Calculated properties

With GFN1-xTB (tight binding), we obtain for hcp Ir in #194 a cell volume per atom of 15.4 Å3/atom. When Ir (Fm-3m) is measured, the volume is 14.15 Å³/atom (diffraction).